First-principles data

SnO2 (space group Fd-3m) by DFT (PBE) -> lattice constant a 8.915 Å, density 2.825 g/cm³, mean distance to the nearest neighbour 1.930 Å, shortest distance from Sn to another atom 1.930 Å [lab value: SnO2 (tetragonal, P42/mnm): density = 6.85 g/cm³ (298 K)]
2H-SiC (space group P6_3mc, No. 186) by LAK (remark: doubtful: it includes the strain energy of another functional's geometry) -> energy relative to the R3m structure 3.70 meV/atom
tetragonal Sr2HfZrO6 (space group I4/m, No. 87) by MACE-MPA-0+D3(BJ) (machine-learned potential) (remark: without LO-TO splitting) -> highest zone-center phonon frequency 793 cm⁻¹
monoclinic Pt2Ni2GeSi3 (space group Pm, No. 6), +1.5% uniaxial deformation along [010], cell otherwise fixed by DFT (PBEsol) -> mean distance to the nearest neighbour 2.335 Å, shortest distance from Ge to its first shell of neighbours 2.359 Å, longest distance from Ge to its first shell of neighbours 2.848 Å
orthorhombic Na2TaNbO6 (space group Pmm2, No. 25) by r2SCAN meta-GGA -> lattice constant a 3.929 Å, lattice constant b 5.589 Å, lattice constant c 5.636 Å, density 5.579 g/cm³, mean distance to the nearest neighbour 2.033 Å
monoclinic CdFeF5 (space group P2_1/c, No. 14) by PBE+U -> volume 14.6 Å³ per atom
GeS2 (space group P42/nmc) by PBE+D3(BJ) -> lattice constant a 3.483 Å, lattice constant c 10.81 Å, density 3.463 g/cm³, mean distance to the nearest neighbour 2.248 Å, shortest distance from S to its first shell of neighbours 2.248 Å, longest distance from S to its first shell of neighbours 2.248 Å [lab value: a = 3.469, c = 10.975 Å (powder, Rietveld refinement); GeS2 (phase not stated): density = 2.9 g/cm³]
trigonal Se (space group P3_121, No. 152), biaxial ε_∥ = +2.4%, (0001) plane by PBE+D3(BJ) -> lattice constant a 4.139 Å, lattice constant c 5.068 Å, density 5.231 g/cm³, mean distance to the nearest neighbour 2.433 Å, shortest distance from Se to its first shell of neighbours 2.433 Å, longest distance from Se to its first shell of neighbours 2.433 Å [lab value: unstrained Se (hexagonal (gray, γ), P3121): a = 4.35, c = 4.96 Å (291 K); unstrained Se (hexagonal, P3121): density = 4.8 g/cm³ (300 K)]
tetragonal CuCd2GaS4 (space group I-42m, No. 121), biaxial ε_∥ = -3.6%, (100) plane by DFT (PBE) -> calculated smallest direct gap 0.602 eV
SnSi5Ge6 (space group C2) by DFT (PBE) (remark: doubtful: it includes the strain energy of another functional's geometry) -> formation energy 0.06 eV per atom
tetragonal BaSr2PAs (space group P4mm, No. 99) by DFT (PBE) (remark: without LO-TO splitting) -> highest zone-center phonon frequency 247 cm⁻¹
monoclinic HfZrTi2Si2Ge2 (space group Pm, No. 6), biaxial ε_∥ = -1%, (100) plane by r2SCAN meta-GGA -> longest distance from Ti to its first shell of neighbours 2.910 Å, strain normal to the (100) plane 0.880 %
monoclinic In2Hf2O7 (space group C2/m, No. 12), under +0.75% shear between [010] and [100] by DFT (PBE) -> calculated band gap 2.59 eV
hexagonal BaSrZr2Te6 (space group P-6m2, No. 187) by DFT (PBE) (remark: without LO-TO splitting) -> highest zone-center phonon frequency 230 cm⁻¹
B20 CoSi (space group P213) by DFT (PBEsol) -> shear modulus (Hill average) 128.6 GPa, Young's modulus (Hill average) 327.7 GPa, elastic constant C11 408.4 GPa, elastic constant C12 158.9 GPa, elastic constant C44 131.2 GPa [lab value: C11 = 354.3 GPa (single crystal, 6.5 K, sound velocities), C12 = 131.3 GPa (single crystal, 300 K), C44 = 115.9 GPa (single crystal, 300 K)]
rhombohedral BaFe2HfO6 (space group R-3c, No. 167) by PBE+U -> largest spin moment on one atom 4.250 μB